crystal; space group; case; theory; remark; result; observed
FeBiSbF8; Cm; -; BEEF-vdW; -; net magnetic moment μ 0.36 μB per atom; -
ordered MgS0.5Se0.5; Pmmn; (100) facet, film thickness 9.4 Å; HSE06@PBE; -; calculated lowest direct band-gap energy E_dir 2.078 eV; -
YNi2Zn4; P42/mnm; (001) surface, 10.1 Å film; DFT (LDA); -; calculated bandgap energy 0.00 eV; -
Al4HfTa; F-43m; -; rSCAN; -; density of states N(E) averaged over approximately EF ± 0.4 eV 0.429 states/eV per atom; -
neodymium oxysulfide; P-3m1; -; MACE-MPA-0 (machine-learned potential); -; volume per atom 18.7 Å³ per atom; volume 18.31 Å³/atom (diffraction)
Sr2ScBiO6; R-3; (11-20) surface, 11.6 Å film; DFT-PBEsol; -; electron affinity (EA) 4.72 eV; -
LaPrSc2Pt4Ge4; C2/m; -; MACE-MPA-0 (machine-learned potential); -; bulk modulus B 100 GPa; -
Ge2Nb3SiTi3; P31m; neutral Nb-on-Ti antisite (Nb_Ti), 27-atom host supercell, chemical potentials taken from the elemental phases; DFT-PBEsol; -; defect formation enthalpy ΔHf 0.78 eV; -
alpha-germanium selenide; -; S replacing Se (S_Se), 1 of 16 replaced; CAM-B3LYP; -; "calculated maximum gap around the Fermi energy 4.297 eV; calculated energy gap between occupied and unoccupied states 4.297 eV"; undoped GeSe (Pnma): band gap 1.2 eV (optical)
B2Mn2Y; I4/mmm; Al replacing B (Al_B), 1 of 10 replaced; DFT (r2SCAN); -; "density of states N(E) averaged over approximately EF ± 0.4 eV 0.481 states/eV per atom; spin polarisation near the Fermi level -19.19 %; cell spin magnetic moment 21.38 μB; largest single-site spin moment (m_max) 2.321 μB"; -
CaCu2Zn2; I4/mmm; -; vdW-DF2; -; density of states N(E) averaged over approximately EF ± 0.4 eV 0.467 states/eV per atom; -
CdZn3Te4; R3m; Al substituting for Cd, 1 in 4; DFT-PBEsol; doubtful; ΔE_sub 0.86 eV; -
dysprosium dihydride; Fm-3m; (110) facet, film thickness 3.7 Å; mBEEF; -; WF 2.43 eV; -
CuGeSr; P63/mmc; (11-20) facet, film thickness 8.3 Å; DFT (LDA); -; density of states N(E) averaged over approximately EF ± 0.2 eV 0.902 states/eV per atom; -
Ga3Mn; P42/mnm; -; DFT-PBEsol; without LO-TO splitting; ω_max(Γ) 341 cm^-1; -
F6InMnV; P312; -; r²SCAN+rVV10; -; net magnetic moment μ 0.78 μB per atom; -
Cu2O8Ti3; C2/m; -; hybrid DFT (HSE06); not the ground state; "calculated maximum gap around the Fermi energy 3.127 eV; calculated energy gap between occupied and unoccupied states 3.127 eV; largest single-site spin moment (m_max) 0.769 μB"; -
fluorite-type cobalt disilicide; Fm-3m; Pt replacing Si (Pt_Si), 1 of 16 replaced; DFT-PBEsol; -; density of states N(E) averaged over approximately EF ± 0.4 eV 0.377 states/eV per atom; -
CV3; Pnma; (010) facet, film thickness 6.5 Å; SevenNet-l3i5 (machine-learned potential); -; surface energy 2.99 J/m^2; -
AsCa; P-62m; -; PET-OMat-S (machine-learned potential); -; formation energy from the elements -1.07 eV atom⁻¹; -
dysprosium vanadate; I41/amd; (110) facet, film thickness 5.0 Å; hybrid DFT (HSE06); -; net magnetic moment μ 0.83 μB per atom; -
ClCs2HO; -; thin film exposing the (010) face, around 9 Å in thickness, indices relative to the ordered structure's axes, outermost Cs exchanged for Tl; DFT (r2SCAN); -; electron affinity (EA) 0.85 eV; -
Al2PdTi3; -; thin film exposing the (100) face, ~10 Å thick ({110} of the parent tetragonal lattice), outermost Al replaced by Zn; DFT (r2SCAN); doubtful; "density of states N(E) averaged over approximately EF ± 0.2 eV 0.718 states/eV per atom; spin polarisation near the Fermi level -1.25 %; largest single-site spin moment (m_max) 1.194 μB"; -
Pt4RhTa5; P4/mmm; -; DFT-PBEsol; -; bulk modulus B 269 GPa; -